Computed values

Compound; Symmetry; experimental value; Method; Result
KEuPSe4; P21/m; -; DFT-HSE06; spin moment of Eu 6.93 μB
B2 ScRu; -; volume = 16.43 Å³/atom (diffraction); SCAN; volume 16.2 Å³ per atom